Calculated properties

Compound  Space group  Functional  Remark  Calculated band gap [eV]  measured
Ca<sub>4</sub>NF<sub>5</sub>  Immm, orthorhombic  HSE06  -  3.58  -
Ba7MgW8N24  P1  HSE06  -  2.22  -
Sr2AsBr  R-3m  HSE06  -  2.08  -
high-temperature Ru<sub>2</sub>Ge<sub>3</sub>  -  r²SCANh  -  0.85  band gap = 0.34 eV (high-temperature, thermal gap)
GaAlAsP  R3m, rhombohedral  HSE06  -  1.93  -
Pr3TmO6  R-3  HSE06  4f levels left out  5.47  -
Bi2SnTe4  R-3m  HSE06  without spin-orbit coupling  0.65  -
MgZn3Te4  Pmn21  DD-r²SCANH with spin-orbit coupling  -  2.58  MgZn3Te4 (alloy, F-43m): band gap = 2.4 eV (UV-vis-NIR transmittance)
BaErAl3SiO3N4  P63mc  HSE06  4f levels left out  3.90  -
K<sub>2</sub>Sb<sub>4</sub>S<sub>7</sub>  C2/c, monoclinic  HSE06  -  2.27  -
CrZn<sub>15</sub>Ge<sub>16</sub>P<sub>32</sub>  I-4, tetragonal  HSE06  -  1.27  -
Ba<sub>2</sub>GaN  Cmcm, orthorhombic  HSE06  -  0.00  -
Cd<sub>2</sub>TeBr<sub>3</sub>  P2<sub>1</sub>/c, monoclinic  HSE06  -  3.05  -
Ca<sub>3</sub>Si<sub>8</sub>P<sub>14</sub>  P2<sub>1</sub>/c, monoclinic  DD-r²SCANH  -  1.60  -
Ba<sub>3</sub>Sc<sub>2</sub>O<sub>6</sub>  I4/mmm, tetragonal  an optimally tuned hybrid with spin-orbit coupling  -  4.12  -
Zn<sub>2</sub>AlO<sub>2</sub>N  Imm2, orthorhombic  HSE06  -  1.79  -
Sr<sub>3</sub>MnTi<sub>2</sub>O<sub>9</sub>  P4/mmm, tetragonal  r2SCAN  -  0.77  -
CuCdAlTe<sub>3</sub>  I-42d, tetragonal  DD-r²SCANH with spin-orbit coupling  -  1.85  -
CuIn2Ga2Sb2PTe2  I-4m2  HSE06  -  0.59  -
SrNi<sub>4</sub>O<sub>8</sub>  R-3m, rhombohedral  r2SCAN  -  0.23  -
Na<sub>2</sub>ZrCl<sub>6</sub>  R-3, rhombohedral  HSE06+D3  -  4.91  -
SiSe  Pnma, orthorhombic  HSE06  -  0.44  -
Sr<sub>3</sub>Al<sub>2</sub>O<sub>6</sub>  I-4, tetragonal  HSE06  -  5.30  Sr3Al2O6 (Pa-3): band gap = 6.3 eV
MnAu<sub>8</sub>Sc<sub>7</sub>S<sub>16</sub>  C2/m, monoclinic  r²SCANh  -  0.76  -
SrAl<sub>4</sub>O<sub>7</sub>  C2/c, monoclinic  HSE06  -  5.54  SrAl4O7 (C2/c): optical gap = 5.11 eV (powder, doped with 15% Dy3+, combustion synthesis, UV absorption)
CaBi<sub>2</sub>Se<sub>4</sub>  R-3m, rhombohedral  HSE06  -  1.31  -
SrV2O6  Pnma  r2SCAN  -  3.09  -
Ruddlesden-Popper Sr<sub>2</sub>TiO<sub>4</sub>  -  PBE0  -  4.32  band gap = 3.52 eV (powder, 295 K, diffuse reflectance)
MgTiN2  R-3m  HSE06  -  1.29  -
Cu<sub>2</sub>CdGeTe<sub>2</sub>S<sub>2</sub>  C2, monoclinic  HSE06 with spin-orbit coupling  -  0.96  -
Rb<sub>2</sub>SiS<sub>3</sub>  C2/m, monoclinic  HSE06  -  3.91  -
Zn<sub>2</sub>SeS  I-42d, tetragonal  DD-RSH-CAM with spin-orbit coupling  -  3.41  -